Calculated properties

- 2H-GaP: QSGW calculated smallest direct gap 2.630 eV; vs measured: GaP (wurtzite, P63mc): band gap 2.13 eV (nanostructure, 4 K)
- ordered Ba₀.₈Sr₀.₂Te (I4/mmm, #139): rSCAN calculated smallest direct gap 1.967 eV
- Ga₅InP₆ (P4̄m2, #115), on the lattice of InGa5As6: HSEsol calculated smallest direct gap 1.379 eV
- ScRbC₂O₆ (R3̄, #148): DD-r2SCANH calculated smallest direct gap 7.836 eV
- ordered As₂Se₁.₅Te₁.₅ (Cm, #8): M06-HF calculated smallest direct gap 4.284 eV
- W₂InScN₆ (Pm, #6), -3% biaxial strain in the (100) plane, other dimensions held: vdW-DF3-opt2 calculated smallest direct gap 1.407 eV
- As₄SiS₈ (F4̄3m, #216), at 2 GPa: LDA calculated smallest direct gap 1.686 eV
- Cs₂LaKI₆ (R3, #146): r2SCANh calculated smallest direct gap 4.724 eV
- Zn₅S₃SeTe (R3m, #160), -1.5% biaxial strain in the (10-10) plane: PBEsol calculated smallest direct gap 0.198 eV
- SnCuY₃S₇ (P6₃, #173), +3% biaxial strain in the (0001) plane: r2SCAN+D3(BJ)-ATM calculated smallest direct gap 2.132 eV
- Ca₆Te₂Se₃ (C2/m, #12): HSE06 calculated smallest direct gap 1.040 eV
- BePb3S4 (I-42m): vdW-DF3-opt1 calculated smallest direct gap 0.275 eV
- SnCa₆O₈ (Fm3̄m, #225), on the lattice of Cd6SnO8: HSE06 calculated smallest direct gap 5.132 eV
- Ti₂PbCaO₆ (Pmm2, #25): mBJ calculated smallest direct gap 3.526 eV
- low-temperature orthorhombic NaCN (Pmmn, #59): DD-PBE0 calculated smallest direct gap 9.899 eV
- Mg₄Na₂Cs₂SbAs₃ (I4mm, #107): HSE06 calculated smallest direct gap 1.542 eV
- GaBr2I (C2/m): HSE06 calculated smallest direct gap 2.421 eV
- CaTl2Te4 (Cccm): TASK calculated smallest direct gap 0.467 eV
- K2Mg2Si2O7 (P-31m), at 4.5 GPa: LDA calculated smallest direct gap 5.581 eV
- InSiTe₂S (C2, #5): rVV10 calculated smallest direct gap 0.677 eV
- CaSiO₃ (Imma, #74): GW (G0W0@r2SCAN) calculated smallest direct gap 6.760 eV
- Al₃PAs₂ (I4̄m2, #119), at 1 GPa: vdW-DF3-opt1 calculated smallest direct gap 1.852 eV
- HgAg₂Cl₂Br₂ (C2, #5), +2.25% shear strain between [001] and [010]: GW (G0W0@r2SCAN) calculated smallest direct gap 2.954 eV
- alpha-TeO₂ (P4₁2₁2, #92), +2.4% uniaxial strain along [100]: HSE12s+SOC calculated smallest direct gap 4.213 eV; vs measured: unstrained TeO2 (alpha-TeO2 (paratellurite), P41212): smallest direct gap 3.79 eV (powder, diffuse reflectance spectroscopy)